Calculated properties

HSEsol run on Bi2RuTiO6 in R-3m, rhombohedral, pressure: 4.5 GPa finished: calculated energy gap = 0.64 eV
HSE run on Zr2FeSi2 in C2/m, -1% uniaxial strain along [001] finished: calculated energy gap = 0.00 eV
HSE run on Cu2SiSe3 in P2_1/c, monoclinic, (001) biaxial strain, ε = -1.5% (remark: doubtful: the k-points may have missed a band edge, or a crossing of bands) finished: calculated energy gap = 1.95 eV
HSE run on Ni5Al6 in Immm finished: calculated energy gap = 0.00 eV
OFR2 run on Ta2Cu in Fmmm, orthorhombic finished: calculated energy gap = 0.00 eV
HSE run on cubic Laves phase YCo2 in Fd-3m, cubic finished: calculated energy gap = 0.00 eV [experiment: band gap = 0 eV (a metal, no gap)]
r2SCANh run on La4Sc3InO12 in P-1, triclinic finished: calculated energy gap = 5.65 eV
HSE run on UPd2Sn3 in P6/mmm (remark: not the ground state) finished: calculated energy gap = 0.00 eV